DFT results

compound	space group	system	theory	remark	volume [Å³ per atom]	measured
SrCaTi₂O₆	I4mm, #107	-	r²SCAN	-	11.8	-
LiBiO3	R-3c	-	MACE-MPA-0 (machine-learned potential)	-	12.5	-
Ag2CdHgAs2S6	P1	-	r²SCAN	-	22.6	-
Mg2ZnO3	C2/m	-	rigid-ion Morse (force field)	-	9.4	-
ordered Si₀.₅Ge₀.₅C₇	Imm2, #44	+0.75% (100) biaxial strain	CHGNet 0.3.0 (machine-learned potential)	-	6.9	-
GaAlAsSb	P3m1	-	GGA-PBEsol	-	25.8	-
Cd5HgSe6	P3m1	-	Stillinger-Weber (force field)	-	27.8	-
PbTiO₂Te	I4mm, #107	under 20 GPa pressure	PET-OMAD-S (machine-learned potential)	-	14.6	-
Sr2NbTiO6	P4/mmm	-	GGA-PBEsol	-	12.4	-
manganese arsenide	Pnma, #62	-	r²SCAN	doubtful: this method may have relaxed the cell to another structure than the given one	17.4	-
Hf₂ZrSe₅Te	Cm, #8	-3% (100) biaxial strain	optB88-vdW	-	26.0	-
Ti₃Co₃Si₂Ge	P-6, #174	-	GGA-PBE	-	13.2	-
InBi	F-43m	-	PET-OMat-S (machine-learned potential)	-	40.4	InBi (P4/nmm): volume = 29.88 Å³/atom (diffraction)
AuGaOTe	R3m, #160	under 2 GPa pressure	MACE-MPA-0 (machine-learned potential)	-	19.3	-
NaCu₃Ru₂S₆	C2/m, #12	-	rev-vdW-DF2	-	19.8	-
GaAlSbBi	P3m1, #156	-0.75% (0001) biaxial strain	PET-OMat-S (machine-learned potential)	-	31.5	-